Calculated properties

Task: estimate the r²SCAN result for tetragonal YZnAsO in P4/nmm, No. 129.
Answer: volume per atom 17.2 Å3/atom

Task: estimate the LDA result for tetragonal ScAlN₂ in P4/mmm, No. 123.
Answer: volume per atom 9.7 Å3/atom

Task: estimate the vdW-DF-C09 result for layered LiRhO₂ in R3̄m, No. 166.
Answer: volume per atom 9.4 Å3/atom

Task: estimate the PBE0 result for Zn2AlNO2 in Cmc21.
Answer: volume per atom 11.4 Å3/atom

Q: What does GGA-PBEsol give for monoclinic InAlSb₂ in P2/m, No. 10?
A: The volume per atom is 25.9 Å3/atom.

Task: estimate the LDA result for Cd2Zn3Te5 in I-4m2.
Answer: volume per atom 29.0 Å3/atom

Task: estimate the GGA-PBEsol result for Ag5In in P-62m.
Answer: volume per atom 17.3 Å3/atom

Q: What does GGA-PBEsol give for tetragonal Sr₂ZnS₂F₂ in P4̄m2, No. 115?
A: The volume per atom is 18.6 Å3/atom.

Task: estimate the LDA result for rhombohedral SrIrGe₂ in R3̄m, No. 166 (ε_biax = +1.5% in the (0001) plane).
Answer: volume per atom 20.6 Å3/atom

Task: estimate the MACE-MPA-0 (machine-learned potential) result for Mg2NiO3 in Immm (-1.5% uniaxial strain along [100]).
Answer: volume per atom 9.5 Å3/atom

Task: estimate the r²SCAN result for hexagonal Mg₂LaHgP₃ in P6₃/mmc, No. 194.
Answer: volume per atom 24.1 Å3/atom

Task: estimate the rev-vdW-DF2 result for tetragonal Ru₂SiP in P4/mmm, No. 123.
Answer: volume per atom 12.7 Å3/atom

Q: What does r²SCAN give for AgZn2BO4 in I-42m?
A: The volume per atom is 10.4 Å3/atom.

Q: What does SevenNet-l3i5 (machine-learned potential) give for tetragonal Li₂ClBr in I4̄2d, No. 122?
A: The volume per atom is 23.4 Å3/atom.

Task: estimate the r2SCAN+D3(BJ)-ATM result for orthorhombic Zr₄Ta₄SiGe₃ in Amm2, No. 38.
Answer: volume per atom 18.3 Å3/atom

Task: estimate the PET-OMat-S (machine-learned potential) result for orthorhombic YGaAl₃N₅ in Imm2, No. 44.
Answer: volume per atom 12.2 Å3/atom

Q: What does HSE06 give for trigonal Ba₂Ni₂Pt in P3̄m1, No. 164?
A: The volume per atom is 30.0 Å3/atom.

Task: estimate the GGA-PBEsol result for orthorhombic HfV₃C₂N₂ in Pmmm, No. 47.
Answer: volume per atom 9.5 Å3/atom

Q: What does HSEsol give for orthorhombic CsRbPdS₂ in Imm2, No. 44?
A: The volume per atom is 26.9 Å3/atom.

Q: What does HSE06 give for tetragonal Pd₈Zn in I4/mmm, No. 139?
A: The volume per atom is 14.8 Å3/atom.

Q: What does GGA-PBEsol give for rhombohedral Nb₂Cr₃Mo in R3̄m, No. 166 (ε_biax = -0.5% in the (0001) plane)?
A: The volume per atom is 14.3 Å3/atom.

Q: What does r²SCAN give for MgCd2HgTe4 in P-42m (at 3 GPa)?
A: The volume per atom is 32.7 Å3/atom.

Q: What does r²SCAN give for hexagonal IrGa₂ in P6̄2m, No. 189?
A: The volume per atom is 14.8 Å3/atom.
Experimentally, IrGa2 (Cmcm) has a volume of 15.32 Å³/atom (diffraction).

Task: estimate the GGA-PBEsol result for tetragonal LaScP in I4/mmm, No. 139.
Answer: volume per atom 22.6 Å3/atom

Q: What does GGA-PBEsol give for B2 IrGa?
A: The volume per atom is 13.8 Å3/atom.
In experiments on it, the volume is 13.55 Å³/atom (diffraction).

Q: What does GGA-PBEsol give for trigonal MgHgMo₂N₄ in P3̄m1, No. 164?
A: The volume per atom is 11.4 Å3/atom.

Q: What does rigid-ion Morse (force field) give for monoclinic strontium orthogermanate in P2₁/m, No. 11 (under 4 GPa)?
A: The volume per atom is 15.4 Å3/atom.

Q: What does r2SCAN+D3(BJ) give for monoclinic Y₂Br₄ICl in Cm, No. 8?
A: The volume per atom is 35.7 Å3/atom.

Q: What does r2SCAN+SOC give for CdInGaSe2Te2 in C2 (+1.2% uniaxial strain along [001])?
A: The volume per atom is 31.6 Å3/atom.

Task: estimate the TPSS result for L1₁-ordered PtCu.
Answer: volume per atom 13.6 Å3/atom

Task: estimate the r²SCAN result for orthorhombic BaZnTe₂O₇ in Ama2, No. 40 (under 5 GPa).
Answer: volume per atom 13.5 Å3/atom
Experimentally, BaZnTe2O7 (Ama2) at ambient pressure has a volume of 14.12 Å³/atom (296 K, diffraction).

Task: estimate the AM05 result for LuPd in Cmcm.
Answer: volume per atom 20.4 Å3/atom
Experimentally, LuPd (Pm-3m) has a volume of 20.04 Å³/atom (diffraction).